Crystal & Space group & Functional & V/N [Å³ per atom] & observed \\
\hline
tetragonal hafnium rhodium platinum boride Hf2Rh5PtB & I4mm & r2SCAN meta-GGA & 14.3 & - \\
AgCuO2 & I41/a & r2SCANh & 11.7 & AgCuO2 (R-3m): volume 12.39 Å³/atom (diffraction) \\
monoclinic La3V2O12As & C2/c & r2SCAN meta-GGA & 13.4 & - \\
MgGa2Se2Br2 & R-3m & r2SCAN+rVV10 & 25.5 & - \\
hexagonal lutetium thallium carbide Lu2TlC & P63/mmc & r2SCAN meta-GGA & 21.0 & - \\
orthorhombic barium telluride Ba2Te & Pnma & r2SCAN meta-GGA & 54.8 & - \\
pyrite-type magnesium ditelluride & - & HSEsol & 28.5 & volume 28.89 Å³/atom (diffraction) \\
K2TiCdSi2 & P-4m2 & r2SCANh & 26.4 & - \\
rhombohedral Mg4Se3S & R3m & r2SCAN+rVV10 & 19.6 & - \\
LiYS2 & R-3m & r2SCAN meta-GGA & 20.4 & - \\
orthorhombic zinc telluride & Cmcm & r2SCAN+rVV10 & 24.3 & ZnTe (F-43m): volume 28.22 Å³/atom (diffraction) \\
cubic V-Ru-Ir compound VRuIr6 & P4332 & r2SCAN meta-GGA & 14.0 & - \\